Simulation summary

SrBiS2F [P4/nmm] | HSE06 | calculated E_g (monolayer) 1.32 eV
Ca3Cu2Al7 [R-3m], (10-11)-oriented surface, half a layer of Ca termination above Al, Ca and Cu | r2SCAN | isotropic surface stress f (tensile positive) 1.1 N/m
cubic perovskite barium zirconate, Zr(i) | DD-RSH-CAM (remark: further charges may be stable) | ε(1-/2-) − E_v 5.57 eV | E_c − ε(1-/2-) 0.25 eV
tetragonal barium titanate [P4mm], (110)-oriented surface, half a layer of O termination above BaTiO, from the bulk band edges | HSE06 | electron affinity (EA) 3.43 eV; vs experiment: BaTiO3 (P4mm): electron affinity = 3.82 eV
diamond-cubic germanium, H(i) | HSE06 | metastable ε(1+/0) − E_v 0.67 eV | metastable E_c − ε(1+/0) 0.08 eV | metastable ε(0/1-) − E_v 0.23 eV | metastable E_c − ε(0/1-) 0.52 eV
LiBeN [P2_1/c], Co(Li) | r²SCAN with HSE06 band edges | emission linewidth at room temperature for hole capture by the 0 charge state 0.60 eV
quadruple perovskite CaCu3Mn4O12 [Im-3] | r²SCAN+U | average volume per atom 9.3 Å³ per atom; vs experiment: volume = 9.49 Å³/atom (diffraction)
In5SnSb3Te [P1], (1-11)-oriented surface, 5 In termination above SnSb3Te | r²SCAN+rVV10 | work function Φ 3.35 eV
LuIr3B2 [P6/mmm], (0001) surface, ending in LuB2 over 3 Ir and, on the other side, ending in 3 Ir over LuB2 | r2SCAN | average surface energy 2.42 J/m² | tensile surface stress averaged over both faces and all in-plane directions 2.9 N/m
BaIn [Cmcm], (010)-oriented surface, Ba termination above Ba and 2 In | r2SCAN | surface energy γ 0.38 J/m²
zinc-blende GaAs [F-43m], interstitial Mn | r²SCAN with HSE06 band edges (remark: further charges may be stable) | ε(2+/1+) − E_v 1.04 eV | E_c − ε(2+/1+) 0.31 eV
inverse perovskite Ti3InC, (111)-oriented surface, half a layer of C termination above Ti3In | r2SCAN | work function Φ 4.67 eV
CaY2ZrO6 [R3], La(Ca) | r²SCAN with HSE06 band edges | ZPL (h⁺ capture at q = 0) 5.37 eV | lattice relaxation energy for hole capture by the 0 charge state 0.95 eV | ⟨ħω⟩ (h⁺ capture, initial q = 0) 68 meV | lower-bound Huang-Rhys factor for capture of a hole by the defect with charge 0 13.9 | classical nonradiative hole-trapping barrier (defect charge 0 before capture) 5.18 eV | peak photon energy emitted if hole capture by the 0 charge state is radiative 4.43 eV
SrZr(PO4)2 [P-1], Mn on Zr's site | HSE06 (remark: further charges may be stable) | ε(0/1-) − E_v 1.93 eV | E_c − ε(0/1-) 4.17 eV | ε(1-/2-) − E_v 3.26 eV | E_c − ε(1-/2-) 2.83 eV
3R-CuRhO2, (01-15)-oriented surface, half a layer of Cu termination above RhO2 | r2SCAN | surface energy γ 1.55 J/m²
Sr3Pt4Al4 [I-43m], (110) surface, ending in half a plane of Sr over Pt | r2SCAN | surface energy γ 1.03 J/m²